{"compound": "diplatinum silicide (Pt2Si)", "space_group": "#189", "method": "PET-OMat-S (machine-learned potential)", "average volume per atom [Å^3/atom]": 14.9, "experiment": "Pt2Si (I4/mmm): volume 15.49 Å³/atom (diffraction)"}
{"compound": "vacancy-ordered double perovskite Cs2PtCl6", "space_group": "Fm-3m", "method": "PBE", "average volume per atom [Å^3/atom]": 32.8, "experiment": "volume 29.41 Å³/atom (diffraction)"}
{"compound": "Li2PdIn", "space_group": "#216", "system": "+2% axial strain in the [111] direction", "method": "PBE", "average volume per atom [Å^3/atom]": 16.6}
{"compound": "In4PAs3", "space_group": "#160", "system": "biaxial ε∥ = +1.5%, (0001) plane", "method": "PBEsol", "average volume per atom [Å^3/atom]": 28.1}